Computed values

With AM05, we obtain for Cd2GePbAs4 (space group Fmm2) a DOS within ~0.4 eV of EF of 0.256 states/eV per atom. With LDA, we obtain for the (101) surface of tetragonal VCo3Ga2 (space group P4/mmm) (10.4 Å thick layer) an E_vac − EF of 4.54 eV. With PBEsol, we obtain for orthorhombic ordered Mg0.6Zn0.4 (space group Immm) (remark: without LO-TO splitting) a highest Γ-point phonon frequency of 287 cm^-1. With PBEsol, we obtain for Be2Zn3SSe4 (space group Cm) an elastic-constant Debye temperature TD of 345.0 K. Calculations on orthorhombic Ta4Au (space group Fmmm) with r2SCAN yield a length of lattice vector a of 3.446 angstrom, a lattice parameter b of 4.569 angstrom, a c-axis length of 22.72 angstrom, a ρ_calc of 17.10 g/cm3, an average nearest-neighbor distance of 2.833 angstrom and a minimum interatomic distance of 2.827 angstrom. With PBEsol, we obtain for orthorhombic Ti2Cu (space group Fmmm) a DOS within ~0.4 eV of EF of 0.791 states/eV per atom. Calculations on the (010) surface of monoclinic ordered InP0.5As0.5 (space group Cm) (4.2 Å thick layer) with HSE12 yield an electron affinity of 3.25 eV. Calculations on the (010) surface of Ca5As4P4 (space group C2/m) (18.1 Å film) with HISS yield an ionisation energy of 4.24 eV. With HSE06, we obtain for the (0001) surface of hexagonal MnAu3 (space group P6_3/mmc) (7.0 Å thick layer) (remark: not the ground state; doubtful) a DOS within ~0.2 eV of EF of 0.192 states/eV per atom and a spin polarisation near the Fermi level of -37.17 %. Calculations on the (101) surface of tetragonal TaCo4Al5 (space group P4/mmm) (5.6 Å thick layer) with LDA yield an E_vac − EF of 4.35 eV. With HSE06, we obtain for rhombohedral Na2ScO6I (space group R-3) a V/N of 11.6 Å³ per atom. With r2SCAN+D3(BJ), we obtain for the point defect Vac_Nb× in monoclinic NbSeBr3 (space group P2/c) (simulation box of 40 atoms) a mean outward NN displacement Δr around the defect of -0.046 angstrom and a maximum atomic displacement in the host lattice of 0.802 angstrom. Calculations on tetragonal HfTi3C2N2 (space group P4mm) with SevenNet-l3i5 (machine-learned potential) yield a lowest optical-branch frequency at the BZ center (negative for an imaginary mode) of 131.6 cm^-1. Calculations on a neutral F vacancy in LaSF (space group P63/mmc) (24-atom cell) with r2SCAN yield a calculated largest gap near EF of 1.929 eV and a calculated HOMO-LUMO energy gap ΔEHL of 0.000 eV. As measured, undoped LaSF (P4/nmm) has a band gap of 2.71 eV (powder, diffuse reflectance). With r2SCAN, we obtain for Lu substituting for Sr in double perovskite Sr2AlTaO6 (space group Fm-3m) (1 in 8) (remark: doubtful: the result may have an error that comes from the set-up or the analysis) a mean distance between the dopant and its 12 nearest neighbours of 2.670 angstrom. Calculations on orthorhombic CrFe3Co4 (space group Fmm2) with PET-OMat-S (machine-learned potential) yield a formation energy from the elements of 0.04 eV/atom. Calculations on hexagonal Ti4GeC2Bi (space group P-6m2) with revTPSS yield a DOS within ~0.4 eV of EF of 0.604 states/eV per atom. Calculations on a neutral Mg vacancy in MgScCu2Ga2 (space group P-3m1) (36-atom cell) with r2SCAN yield a DOS within ~0.4 eV of EF of 0.452 states/eV per atom. With PET-MAD-S 1.6 (machine-learned potential), we obtain for hexagonal ZrPtZn (space group P-62m) a formation energy from the elements of -0.93 eV/atom. With SCAN, we obtain for Cu2ZnSnS4 (space group I-4) a calculated largest gap near EF of 0.427 eV and a calculated HOMO-LUMO energy gap ΔEHL of 0.427 eV. Calculations on the point defect Vac_Y× in tetragonal YCoSi (space group P4/nmm) (24-atom supercell, referenced to the pure elements) with PET-OMat-S (machine-learned potential) yield a defect formation energy of 2.91 eV. Calculations on a neutral Zr vacancy in Zr4Ru7Ge6 (space group Im-3m) (34-atom cell) with PBEsol yield a DOS within ~0.4 eV of EF of 0.687 states/eV per atom. Calculations on the (11-20) surface of hexagonal CaNbB4 (space group P6/mmm) (7.7 Å thick layer) with PBEsol yield an E_vac − EF of 3.60 eV. Calculations on the point defect F_O in monoclinic H4CrO2Cl2 (space group C2/m) (site fraction 1/6) with HSE06 (remark: not the ground state; doubtful: the cell's symmetry or starting geometry may have kept it from a lower structure) yield a calculated largest gap near EF of 1.500 eV, a calculated HOMO-LUMO energy gap ΔEHL of 0.034 eV and a highest spin moment of any atom of 3.728 μB. Calculations on the (10-11) surface of trigonal CoSb2O6 (cobalt(II) antimonate) (space group P-31m) (9.4 Å thick layer) with r2SCAN (remark: not the ground state) yield a highest spin moment of any atom of 2.733 μB. Calculations on the (10-10) surface of trigonal Ni2AuCuSn4 (space group P-3m1) (10.5 Å thick layer) with GAM yield an E_vac − EF of 4.19 eV. Calculations on the (11-20) surface of rhombohedral InGa3P3As (space group R3m) (4.0 Å thick layer) with r2SCAN yield an ionisation energy of 5.72 eV. Calculations on monoclinic Ti8CdCu3 (space group C2/m) with r2SCAN yield a V/N of 16.0 Å³ per atom. Calculations on orthorhombic CsNa2H2F (space group Immm) with PBEsol+D3 yield a harmonic average of the effective mass of holes over crystal directions of 0.965 m_e. Calculations on orthorhombic Zn2NI (space group Pnma) with HSE06 yield a length of lattice vector a of 6.376 angstrom, a lattice parameter b of 6.264 angstrom, a c-axis length of 8.036 angstrom, a ρ_calc of 5.623 g/cm3, an average nearest-neighbor distance of 2.174 angstrom and a minimum interatomic distance of 1.899 angstrom. As measured, Zn2NI (Pnma) has a = 6.359 Å (X-ray diffraction, on the paper's own axes). Calculations on Re substituting for Ge in In2Ge2O7 (space group Fd-3m) (1 in 8) with r2SCAN+D3(BJ)-ATM (remark: doubtful: differences from other cells or methods may come from unequal k-meshes, smearings or other settings) yield a highest spin moment of any atom of 1.643 μB. With HSE06, we obtain for the (110) surface of tetragonal Hf2NbCN2 (space group I4mm) (6.7 Å thick layer) an E_vac − EF of 2.69 eV.